DFT results

Measurements on Ag (Fm-3m) find a volume of 17.05 Å³/atom (293 K, diffraction). Calculations on Ag [I$\bar{4}$3d] with DFT (r2SCAN) yield a volume per atom of 18 Å^3/atom.
As measured, Pt2KS3 (R-3m) has a volume of 22.63 Å³/atom (diffraction). With r2SCAN+rVV10, we obtain for Pt$_{2}$KS$_{3}$ [R$\bar{3}$m] a volume per atom of 23 Å^3/atom.